compound, symmetry, system, theory, remark, theoretical band gap [eV], expt.
BiPO4, Cmcm, -, r²SCAN, -, 4.37, BiPO4 (phase not stated): band gap 4.2 eV (approximate value)
Ga3AlSc2N6, P2/m, -, r²SCAN, -, 1.10, -
MoWS2Te2, Cm, -, GW (G₀W₀@PBEsol), -, 1.15, -
CrO3, Ama2, -, r²SCAN+D3(BJ), doubtful, 2.00, optical gap 2.0 eV
ZrPbO3, Amm2, -, TPSS, -, 2.68, -
Pb2SSe, R-3m, +3% biaxial strain in the (0001) plane, HSE, -, 0.41, "unstrained PbS0.5Se0.5 (alloy, Fm-3m): band gap 0.33 eV (300 K)"
RuNiAl2, P4/mmm, +0.8% biaxial strain in the (001) plane, PBEsol+SOC, -, 0.00, -
InSc6N7, R-3m, +2% biaxial strain in the (0001) plane, GGA-PBEsol, -, 0.19, -
GaIn3P4, P-43m, -2% biaxial strain in the (001) plane, HSE06@PBE, -, 1.60, "In0.75Ga0.25P (P63mc): band gap 1.6 eV (nanostructure, 10 K, photoluminescence assigned to band-to-band emission)"
Zn8S5Se3, P3m1, +1% uniaxial strain along [1-100], HSE06@PBE, -, 2.46, -
NbTaY2O8, C2, -, HSE06@PBE, -, 5.65, -
Ga2Li2SSe3, P3m1, -, PBE+D3(BJ), -, 0.00, -
SbB3O6, C2, -, WC, -, 3.88, -
Mn2PAs, P-6m2, -, GGA-PBEsol, -, 0.00, -
Hf2SrBaO6, P4/mmm, +2% biaxial strain in the (001) plane, GGA-PBE, -, 3.46, -
RbNiI3, P63/mmc, -, PBEsol0, -, 2.95, -
Ga4Se3S, -, "2D sheet, -0.5% biaxial strain in its plane", HSEsol, -, 3.13, -
SrO2, I4/mmm, -, AM05, -, 2.85, -
IrTi3, Pm-3n, on the lattice of Ti3Hg, LAK, -, 0.00, "unstrained IrTi3 (Pm-3n): band gap 0 eV (a metal, no gap)"
NbTaLi2O6, C2, -0.75% biaxial strain in the (001) plane, GGA-PBE, -, 3.76, -
HgNa4P2, R-3m, -, DFT-LDA, -, 0.84, -
Cd7ZnS8, P3m1, +0.8% biaxial strain in the (11-20) plane, GGA-PBEsol, -, 1.04, -
PbSe, F-43m, -, RPBE, -, 1.00, "PbSe (phase not stated): band gap 0.27 eV (300 K, at L point)"
hexagonal Ge2Sb2Te5, P-3m1, +1% uniaxial strain along [1-100], PBE0@PBE, -, 0.95, "unstrained Ge2Sb2Te5 (hexagonal, P-3m1): optical gap 0.5 eV"
WTiLi2O6, R3, "+2.4% uniaxial strain along [0001], other dimensions held", GGA-PBEsol, -, 2.94, -
PtKRbI6, F-43m, +0.75% uniaxial strain along [111], HSE06@PBE, -, 0.95, -
Sn2STe, P4/mmm, on the lattice of Ge2STe, HSE03, -, 0.00, -
Al4CuNi2Co, Pmmm, +1.5% uniaxial strain along [001], GGA-PBEsol, -, 0.00, -
TiC, P63mc, -, GGA-PBE, -, 0.18, -
Ce2ZrO6, P-3m1, -0.8% biaxial strain in the (0001) plane, HSE, -, 3.33, -
Sn2YKO6, P4/mmm, on the lattice of KYTi2O6, GGA-PBEsol, -, 3.12, -
SnO, Cmce, started as Cmce (form 1), HSE, -, 1.89, SnO (P4/nmm): band gap 0.7 eV